First-principles data

1. Nb2Ba4O9 [#164]: SCAN (remark: doubtful: it includes the strain energy of another functional's geometry) formation energy from the elements -3.20 eV/atom
2. CdMgSSe [#156], +3.6% [11-20] uniaxial strain, lateral dimensions fixed: GGA-PBEsol mean nearest-neighbour (NN) spacing 2.521 Å, d_min(S–first shell) 2.468 Å, longest S bond length in the first coordination shell 2.580 Å
3. In2BAsSb2 [#6]: PET-MAD-S 1.6 (machine-learned potential) G_H 27.15 GPa, Hill Young's modulus E_H 70.24 GPa, Voigt-Reuss-Hill Poisson ratio ν_VRH 0.293, H_V (empirical estimate) 4.100 GPa, v_L (polycrystal) 3.991 km/s, polycrystalline transverse sound velocity 2.158 km/s
4. SnRbCsBr6 [#216], constrained to the CsRbSnI6 lattice: HSE computed E_g^dir 2.799 eV
5. hexagonal close-packed lanthanum: PBEsol+SOC computed bandgap 0.00 eV; vs expt.: La (fcc, Fm-3m): band gap = 0 eV (a metal, no gap)
6. L21 Rh2MnGe: LAK total magnetic moment per atom 1.26 Bohr magnetons per atom; vs expt.: saturation moment per atom = 1.07 μB (L2_1)
7. MoTiN [#109], biaxially strained by +1.6% in the (001) plane: GGA-PBE a-axis length 4.297 Å, c-axis lattice parameter 8.018 Å, density 7.080 g/cc, mean nearest-neighbour (NN) spacing 2.051 Å, d_min(Ti–first shell) 2.042 Å, longest Ti bond length in the first coordination shell 2.149 Å
8. Mo2CsSe6 [#227]: LDA computed bandgap 0.00 eV
9. Co3Ta [#156], at 5 gigapascals: GGA-PBEsol V/N 11.5 Å³ per atom; vs expt.: Co3Ta (Pm-3m) at ambient pressure: volume = 12.36 Å³/atom (diffraction)
10. MoWS4, two-dimensional structure, uniaxial strain of -1.5% in the sheet plane, transverse to the shortest primitive vector: HSE computed bandgap 2.28 eV
11. beta-brass (ZnCu) [#221]: vdW-DF density of states N(E) averaged over approximately E_F ± 0.2 eV 0.253 states/eV per atom, Fermi velocity averaged over the Fermi surface 13.07 10⁵ m/s
12. Ga3Li [#221]: r²SCAN V/N 16.0 Å³ per atom
13. Ga2SbI [#156]: rVV10 density 4.523 g/cc, mean nearest-neighbour (NN) spacing 2.802 Å, a-axis length 4.332 Å, c-axis lattice parameter 35.08 Å, average distance from the Sb site to its 3 nearest neighbors 2.668 Å
14. Ag3Ni3Sn2 [P-6m2]: r²SCAN computed bandgap 0.00 eV
15. MoZrC2 [#123], under uniaxial strain of +2.25% in the [001] direction: r²SCAN density of states N(E) averaged over approximately E_F ± 0.2 eV 0.405 states/eV per atom, Fermi velocity averaged over the Fermi surface 6.535 10⁵ m/s
16. WMoSe3Te, sheet, -0.75% uniaxial strain in its plane, at right angles to a shortest lattice vector: r²SCAN (remark: doubtful) E_vac − E_CBM 4.05 eV